CoAu2In3 in P3m1 by r2SCAN (remark: doubtful: it includes the strain energy of another functional's geometry) => formation energy from the elements 0.13 eV atom⁻¹
ordered Ge₀.₅Si₀.₅O₂ in Cmmm, -1% uniaxial strain along [100] by PBEsol => ε_s 12.1
Ga₂PBr in P6̄m2 by rev-vdW-DF2 => electron effective mass m* 0.60 m_e
Nb₃VCN₃ in Pmm2, +2% uniaxial strain along [010], other dimensions held by PBE => mean NN distance 2.150 angstrom, shortest Nb–X distance (X in the first shell) 2.152 angstrom, longest Nb–neighbour distance in the first coordination sphere 2.267 angstrom
ScTe in P6₃mc by PBEsol => density of states within about 0.2 eV of the Fermi energy 1.675 states/eV per atom, mean magnitude of the group velocity on the Fermi surface 1.584 10⁵ m/s, E − E(NiAs-type) 528.4 meV per atom
ordered AlAs₀.₂₅Sb₀.₇₅ in Cmmm by PBEsol => formation energy from the elements 0.13 eV atom⁻¹
K3NaS2O8 in P-3m1, at 2.5 GPa by PBE => volume per atom 14.2 Å3/atom; vs measured: K3NaS2O8 (P-3m1) at ambient pressure: volume = 14.59 Å³/atom (diffraction)
TaWN₂ in P6̄m2 by SCAN => density of states within about 0.2 eV of the Fermi energy 0.391 states/eV per atom, mean magnitude of the group velocity on the Fermi surface 5.837 10⁵ m/s
WHfSe₂Te₂ in P6̄m2 by r2SCAN+D3(BJ) => cell length a 3.541 angstrom, unit-cell edge length c 13.71 angstrom, density ρ 8.651 g/cm³, mean NN distance 2.708 angstrom, shortest Se–X distance (X in the first shell) 2.588 angstrom, longest Se–neighbour distance in the first coordination sphere 2.588 angstrom
NbZrTa2Si8 in Amm2 by PW91 => density of states within about 0.4 eV of the Fermi energy 0.412 states/eV per atom
SrZn₂Sb₂ in P3̄m1, at 2 GPa by PBE (remark: doubtful) => density of states within about 0.2 eV of the Fermi energy 0.038 states/eV per atom
ordered Mg₀.₅Zn₀.₅O in Cm, +1% biaxial strain in the (010) plane by HSE06@PBE => calculated smallest direct gap 3.565 eV; vs measured: Mg0.5Zn0.5O (alloy, P63mc): band gap = 4.5 eV (film)
RbNiCl3 in P63/mmc, -1.5% biaxial strain in the (0001) plane by r2SCAN => volume per atom 24.3 Å3/atom; vs measured: unstrained RbNiCl3 (P63/mmc): volume = 24.74 Å³/atom (diffraction)
Mg₂SnPBr₃ in P4/mmm by PBE+D3 => formation energy from the elements -0.93 eV atom⁻¹
Co2OSeI2 in Pmm2 by r2SCAN+rVV10 => density of states within about 0.2 eV of the Fermi energy 0.890 states/eV per atom, electron spin polarization in an energy window around E_F -12.30 %, maximum site-projected spin moment 1.712 μ_B
ordered Hg₀.₅Zn₀.₅S₀.₅Se₀.₅ in P3m1, -2.4% biaxial strain in the (10-10) plane by MACE-MPA-0 (machine-learned potential) => volume per atom 24.7 Å3/atom
LaRhGe₃ in I4mm, -3% biaxial strain in the (110) plane by r2SCAN => volume per atom 19.2 Å3/atom
ZrNbN₂ in I4₁/amd, +2% biaxial strain in the (001) plane by optB88-vdW => D(E_F) 0.467 states/eV per atom
ordered Sc₀.₃₇₅In₀.₂₅Al₀.₃₇₅N in C2/m by PET-OMat-S (machine-learned potential) (remark: without LO-TO splitting) => highest phonon wavenumber at q = 0 (without LO–TO splitting) 709 1/cm
Zr₄Co₄BiSb₃ in P4̄3m by PBE (remark: doubtful) => mean clamped-ion dielectric constant 19.14, mean long-wavelength refractive index 4.375
Hf2ZrTiO8 in C222 by r2SCAN => volume per atom 13.4 Å3/atom
GeSSe in P3m1, -1.6% biaxial strain in the (0001) plane by RPBE+D3 => volume per atom 21.6 Å3/atom
EuGe₂ in P6/mmm, +3% biaxial strain in the (0001) plane, other dimensions held by PET-OMat-S (machine-learned potential) => strain energy E_s 15.84 meV per atom, mean in-plane stress σ_∥ (positive = tensile) 3.427 GPa
In₂AlN₂As in Imm2, on the lattice of In2GaN2As by PBEsol => calculated energy gap 0.00 eV